AuCrMn₂N (No. 123) by PBEsol → unit cell dimension a 3.961 angstrom, unit-cell parameter c 3.776 angstrom, volumetric mass density 10.45 g/cm³, average distance from each atom to its closest neighbor 2.095 angstrom
AuBr₃Fr₄ (No. 65) by r²SCAN → unit cell dimension a 10.54 angstrom, cell parameter along the b axis 14.88 angstrom, unit-cell parameter c 5.257 angstrom, volumetric mass density 5.354 g/cm³, average distance from each atom to its closest neighbor 3.712 angstrom
BaTi₂O₅ (barium dititanate) (No. 62) by r²SCAN → unit cell dimension a 10.28 angstrom, cell parameter along the b axis 3.925 angstrom, unit-cell parameter c 10.93 angstrom, volumetric mass density 4.716 g/cm³, average distance from each atom to its closest neighbor 1.944 angstrom, smallest first-neighbour distance of barium 2.722 angstrom [expt.: a = 10.238, b = 3.927, c = 10.928 Å (diffraction, on the paper's own axes); BaTi2O5 (monoclinic, C2): density = 5.2 g/cm³ (single crystal)]
Al₄CoCu₃Ta₄ (No. 38), P = 20 GPa by r²SCAN → unit cell dimension a 7.791 angstrom, cell parameter along the b axis 4.864 angstrom, unit-cell parameter c 8.240 angstrom, volumetric mass density 11.50 g/cm³, average distance from each atom to its closest neighbor 2.471 angstrom, smallest first-neighbour distance of cobalt 2.315 angstrom
WS₃ (tungsten trisulfide) (No. 60), P = 0.5 GPa by rev-vdW-DF2 → unit cell dimension a 8.255 angstrom, cell parameter along the b axis 11.12 angstrom, unit-cell parameter c 8.257 angstrom, volumetric mass density 4.907 g/cm³, average distance from each atom to its closest neighbor 2.215 angstrom, smallest first-neighbour distance of sulfur 2.123 angstrom
B₄Mn₂W (No. 71), (010) biaxial strain, ε = +3% by PBEsol → unit cell dimension a 3.089 angstrom, cell parameter along the b axis 3.003 angstrom, unit-cell parameter c 13.14 angstrom, volumetric mass density 9.184 g/cm³, average distance from each atom to its closest neighbor 1.992 angstrom, smallest first-neighbour distance of tungsten 2.353 angstrom
Au₂BaMg₅ (No. 71) by r²SCAN → unit cell dimension a 4.371 angstrom, cell parameter along the b axis 8.238 angstrom, unit-cell parameter c 10.95 angstrom, volumetric mass density 5.499 g/cm³, average distance from each atom to its closest neighbor 2.840 angstrom
AgBa₄NiO₈ (No. 65) by r²SCAN → unit cell dimension a 5.753 angstrom, cell parameter along the b axis 13.01 angstrom, unit-cell parameter c 5.751 angstrom, volumetric mass density 6.510 g/cm³, average distance from each atom to its closest neighbor 2.163 angstrom, smallest first-neighbour distance of barium 2.633 angstrom
C₁₈H₁₄O₂S₂ (No. 2) by r2SCAN+D3(BJ) → unit cell dimension a 3.808 angstrom, cell parameter along the b axis 9.832 angstrom, unit-cell parameter c 10.66 angstrom, volumetric mass density 1.476 g/cm³, average distance from each atom to its closest neighbor 1.166 angstrom, smallest first-neighbour distance of sulfur 1.725 angstrom
In2S3 (R-3c), +1% uniaxial strain along [11-20] by HSE06 → unit cell dimension a 6.579 angstrom, unit-cell parameter c 17.62 angstrom, volumetric mass density 4.878 g/cm³, average distance from each atom to its closest neighbor 2.558 angstrom, smallest first-neighbour distance of indium 2.555 angstrom, maximum first-shell In–neighbour separation r_max 2.724 angstrom [expt.: unstrained In2S3 (I41/amd): density = 4.63 g/cm³; unstrained In2S3 (R-3c): a = 6.561, c = 17.57 Å (diffraction)]
PtPd3Ni4 (Cm), no spin by PBEsol → unit cell dimension a 11.05 angstrom, cell parameter along the b axis 2.667 angstrom, unit-cell parameter c 8.696 angstrom, volumetric mass density 12.29 g/cm³, average distance from each atom to its closest neighbor 2.520 angstrom
Ag₂BaCuF₈ (No. 82) by r²SCAN → unit cell dimension a 5.963 angstrom, unit-cell parameter c 9.355 angstrom, volumetric mass density 5.677 g/cm³, average distance from each atom to its closest neighbor 2.036 angstrom
C₄Hf₄Nb (No. 87), (001) biaxial strain, ε = -3% by r²SCAN → unit cell dimension a 7.038 angstrom, unit-cell parameter c 4.715 angstrom, volumetric mass density 12.16 g/cm³, average distance from each atom to its closest neighbor 2.167 angstrom, smallest first-neighbour distance of hafnium 2.164 angstrom, maximum first-shell Hf–neighbour separation r_max 2.359 angstrom
InSb (indium antimonide) by r²SCAN → unit cell dimension a 6.559 angstrom, volumetric mass density 5.570 g/cm³, average distance from each atom to its closest neighbor 2.840 angstrom [expt.: a = 6.48 Å (300 K), density = 5.775 g/cm³ (298 K)]
C₃H₆N₈ (No. 2), P = 1 GPa by r2SCAN+D3(BJ) → unit cell dimension a 6.059 angstrom, cell parameter along the b axis 6.906 angstrom, unit-cell parameter c 7.809 angstrom, volumetric mass density 1.884 g/cm³, average distance from each atom to its closest neighbor 1.165 angstrom, smallest first-neighbour distance of carbon 1.305 angstrom
Ba₂NbO₆Sc (No. 38), (010) biaxial strain, ε = -4.5% by PBEsol → unit cell dimension a 7.838 angstrom, cell parameter along the b axis 5.987 angstrom, unit-cell parameter c 5.566 angstrom, volumetric mass density 6.467 g/cm³, average distance from each atom to its closest neighbor 2.093 angstrom, smallest first-neighbour distance of barium 2.668 angstrom